First-principles data

1. tetragonal SnHfC2 in P-4m2, #115: PET-MAD-S 1.6 (machine-learned potential) mean atomic volume 16.0 Å^3/atom
2. HgZnTe2 in P3m1: DFT-LDA mean atomic volume 29.8 Å^3/atom
3. epsilon-Ti2N in P42/mnm: DFT (PBEsol) mean atomic volume 12.0 Å^3/atom [measured: volume 12.37 Å³/atom (diffraction)]
4. rhombohedral C (carbon) in R-3m, #166: GFN1-xTB (tight binding) mean atomic volume 8.6 Å^3/atom [measured: C (Fd-3m): volume 5.67 Å³/atom (293 K, diffraction)]
5. hcp rhenium in P63/mmc, #194, (0001)-plane biaxial strain: -1.2%: AM05 mean atomic volume 14.2 Å^3/atom [measured: unstrained Re (P63/mmc): volume 14.71 Å³/atom (diffraction)]
6. tetragonal W2Ta in I4/mmm, #139: PET-OMAD-S (machine-learned potential) mean atomic volume 16.3 Å^3/atom
7. NaLiS in F-43m: DFT-LDA mean atomic volume 18.8 Å^3/atom
8. trigonal ordered In0.5Al0.5N in P3m1, #156, (0001)-plane biaxial strain: +1.6%: DFT (PBEsol) mean atomic volume 13.2 Å^3/atom
9. cubic Na (sodium) in Im-3m, #229, (110)-plane biaxial strain: +1%: rVV10 mean atomic volume 35.0 Å^3/atom [measured: unstrained Na (Im-3m): volume 37.71 Å³/atom (5 K, diffraction)]
10. hexagonal ordered Hf0.75Zr0.25N in P-6m2, #187: PET-OMAD-S (machine-learned potential) mean atomic volume 11.4 Å^3/atom
11. cubic HgTe (mercury telluride) in F-43m, #216: rSCAN mean atomic volume 35.7 Å^3/atom [measured: volume 34.01 Å³/atom (diffraction)]
12. fcc palladium, under 15 GPa pressure: r2SCAN meta-GGA mean atomic volume 14.0 Å^3/atom [measured: Pd (Fm-3m) at ambient pressure: volume 14.75 Å³/atom (diffraction)]